{"formula": "ordered Si0.5Sn0.5", "sg": "#51", "case": "-3% strain applied along the [010] axis", "xc": "DFT-PBE", "calculated band gap [eV]": 0.00}
{"formula": "ordered PbGe0.25Sn0.75", "sg": "#3", "case": "-1% strain applied along the [001] axis", "xc": "PBEsol+SOC", "calculated band gap [eV]": 0.00}
{"formula": "MoW3S2Se6", "case": "sheet, -1.5% biaxial strain in its plane", "xc": "HSE06@PBE", "calculated band gap [eV]": 2.08}
{"formula": "SnPb2S3", "sg": "Immm", "case": "+3% biaxial strain in the (001) plane", "xc": "hybrid DFT (HSE06)", "calculated band gap [eV]": 0.16}
{"formula": "TaW2Mo3C6", "sg": "P3m1", "xc": "DFT (r2SCAN)", "calculated band gap [eV]": 0.00}
{"formula": "Al2 N4 Sc1 Y1", "sg": "#65", "case": "at 12 GPa", "xc": "DFT-PBE", "calculated band gap [eV]": 0.70}
{"formula": "Ge2 Ni3 Pd1 Si2", "sg": "#6", "xc": "PBE+rVV10L", "calculated band gap [eV]": 0.00}
{"formula": "Al1 La2 O6 Sc1", "sg": "#148", "case": "ε_biax = +0.8% in the (0001) plane", "xc": "DFT-PBEsol", "calculated band gap [eV]": 4.20}
{"formula": "HfGeO4", "sg": "R-3m", "case": "on the lattice of HfTiO4", "xc": "hybrid DFT (HSE06)", "calculated band gap [eV]": 2.90}
{"formula": "Ge1 N2 Zn1", "sg": "#33", "case": "in the unit cell of ZnSiN2", "xc": "HSE06@PBE", "calculated band gap [eV]": 3.76, "experiment": "unstrained Ge1 N2 Zn1 (Pna21): band gap 3.42 eV (powder)"}
{"formula": "zinc-blende GaSb", "xc": "hybrid DFT (HSE06)", "calculated band gap [eV]": 0.71, "experiment": "band gap 0.81 eV (zincblende, 4 K)"}
{"formula": "As2 Cs1 F12 Tl1", "sg": "#2", "case": "ε_biax = -3.6% in the (001) plane, all other strains zero", "xc": "HSE06@PBE", "calculated band gap [eV]": 5.86}
{"formula": "Sc3In3AlN7", "sg": "Cm", "case": "+1% biaxial strain in the (001) plane", "xc": "DFT (r2SCAN)", "calculated band gap [eV]": 1.74}
{"formula": "O4 Si1 Ti1", "sg": "#5", "xc": "revPBE", "calculated band gap [eV]": 3.85}
{"formula": "ordered Ga0.5Al0.5Sb", "sg": "#156", "xc": "PBE+D3", "remark": "doubtful: the gap is so narrow that the bands may be crossed or inverted", "calculated band gap [eV]": 0.13}
{"formula": "S2 Sn1", "case": "sheet", "xc": "HSE06@PBE", "calculated band gap [eV]": 2.36}
{"formula": "hexagonal GdCl3", "case": "+2% [0001] uniaxial strain, lateral dimensions fixed", "xc": "DFT-PBEsol", "calculated band gap [eV]": 2.16}
{"formula": "C1 Mo1", "sg": "#225", "case": "in the unit cell of VC", "xc": "DFT (LDA)", "calculated band gap [eV]": 0.00, "experiment": "unstrained C1 Mo1 (NaCl type, Fm-3m): band gap 0 eV (a metal, no gap)"}
{"formula": "Ba2 N2 Zn1", "sg": "#139", "case": "ε_biax = -3% in the (100) plane, all other strains zero", "xc": "DFT (r2SCAN)", "calculated band gap [eV]": 0.37}
{"formula": "Hf1 O4 Sn1", "sg": "#115", "case": "at 5 GPa", "xc": "hybrid DFT (HSE06)", "calculated band gap [eV]": 3.44}
{"formula": "W2S3Se", "sg": "Cm", "case": "-1% uniaxial strain along [010]", "xc": "HSE06@PBE", "calculated band gap [eV]": 1.35}
{"formula": "Al2 Mg1 O4", "sg": "#74", "case": "in the unit cell of MgGa2O4", "xc": "vdW-DF", "calculated band gap [eV]": 3.56}
{"formula": "Al1 As3 Ga2", "sg": "#115", "case": "P-4m2 site ordering, fraction of unlike pairs = 44%", "xc": "hybrid DFT (HSE06)", "calculated band gap [eV]": 1.71}
{"formula": "Ge1 S3 Se1 Sn1", "sg": "#1", "xc": "rSCAN", "calculated band gap [eV]": 2.31}